We ran DFT-PBE on orthorhombic WTa<sub>3</sub>O<sub>8</sub> [Pmmm] (in the WV<sub>3</sub>O<sub>8</sub> lattice) and found that its average DOS within approximately ±0.4 eV of the Fermi level is 0.466 states/eV per atom.
When a two-dimensional (2D) nanosheet of SnCdTe<sub>2</sub> is calculated with DFT-PBEsol, the electron effective mass is 0.30 mₑ.
When Co [Fm-3m] is calculated with DFT-PBEsol, the average DOS within approximately ±0.2 eV of the Fermi level is 1.140 states/eV per atom, the average Fermi velocity is 3.760 10⁵ m/s, the electron spin polarization in an energy window around E<sub>F</sub> is -73.15 %, the Hill-averaged shear modulus G<sub>H</sub> is 120.3 GPa, the E<sub>VRH</sub> is 310.5 GPa and the elastic stiffness constant C<sub>11</sub> is 343.9 GPa. In experiments on it, the Young's modulus is 199.7 GPa (β (fcc), 298 K) and the C11 is 225 GPa (298 K). In experiments on Co (P63/mmc), the shear modulus is 75 GPa.
When fluorite-type silicon(IV) oxide is calculated with DFT-PBE, the calculated band gap E<sub>g</sub> is 2.08 eV. Experimentally, SiO2 (quartz, P3121) has a band gap of 9.0 eV (approximate).
When monoclinic GeSiN<sub>2</sub>O [P2<sub>1</sub>] (-2.4% (001) biaxial strain) is calculated with DFT-PBE, the harmonic mean of the directional hole effective masses is 1.756 mₑ, the ΔE vs. the undeformed cell is 11.58 meV atom⁻¹ and the mean in-plane normal stress in the tension-positive convention is -5.909 GPa.
When tetragonal HfWO<sub>4</sub> [I-4m2] (in the HfTiO<sub>4</sub> lattice) is calculated with DFT-PBEsol, the average distance from each atom to its closest neighbor is 1.977 Å and the ⟨d⟩ from the W site to its 6 NNs is 1.992 Å.
We ran PET-MAD-S 1.6 (machine-learned potential) on Ba2Hf2P3Br3 [P-6m2] (remark: without LO-TO splitting) and found that its highest phonon wavenumber at q = 0 (without LO–TO splitting) is 353 cm^-1.
When a two-dimensional (2D) nanosheet of ordered Sn<sub>0.5</sub>Ge<sub>0.5</sub>Se<sub>0.25</sub>Te<sub>0.75</sub> (-0.8% in-plane biaxial strain) is calculated with DFT (LDA), the ΔE vs. the undeformed cell is 1.102 meV atom⁻¹ and the average in-plane stress (tensile positive) is -0.984 N/m.
When orthorhombic BaSrCrO<sub>3</sub> [Imm2] is calculated with CHGNet 0.3.0 (machine-learned potential) (remark: not the ground state; doubtful: it relaxed to a cell whose proportions differ from the given one's by over 8%), the Hill-averaged shear modulus G<sub>H</sub> is 35.69 GPa, the E<sub>VRH</sub> is 93.29 GPa, the Poisson's ratio from the Hill-averaged bulk and shear moduli is 0.307, the longitudinal acoustic velocity (polycrystalline average) is 4.874 km s⁻¹, the v<sub>t</sub> (polycrystal) is 2.572 km s⁻¹ and the θ<sub>D</sub> from the mean sound velocity is 335.1 K.
When orthorhombic FeSbAs [Pmn2<sub>1</sub>] (-1% (001) biaxial strain) is calculated with PET-OMAD-S (machine-learned potential), the atomic volume is 16.8 Å³/atom.
We ran DFT (LDA) on trigonal CSi<sub>3</sub> [P3m1] and found that its average DOS within approximately ±0.2 eV of the Fermi level is 0.239 states/eV per atom and its average Fermi velocity is 5.550 10⁵ m/s.
When tetragonal LuTiAl<sub>2</sub>O<sub>6</sub> [P4/mmm] is calculated with SevenNet-0 (machine-learned potential), the lowest Γ-point phonon frequency excluding acoustic modes (imaginary reported as negative) is -362.2 cm^-1.
When monoclinic NbCl<sub>2</sub>Br<sub>2</sub> [Cm] is calculated with DFT-PBE (remark: doubtful), the harmonic mean of the directional hole effective masses is 7.586 mₑ.
We ran DFT-PBE on monoclinic Mg<sub>5</sub>HgO<sub>6</sub> [C2/m] (remark: doubtful) and found that its harmonic mean of the directional hole effective masses is 2.515 mₑ.
When tetragonal ordered Sc<sub>0.5</sub>Al<sub>0.5</sub>N [P4/mmm] is calculated with MACE-MPA-0 (machine-learned potential), the compression modulus is 225 GPa.
When monoclinic Ba<sub>2</sub>CuMnF<sub>9</sub> [P2<sub>1</sub>] is calculated with PBE+U, the E<sub>form</sub> is -3.24 eV/atom.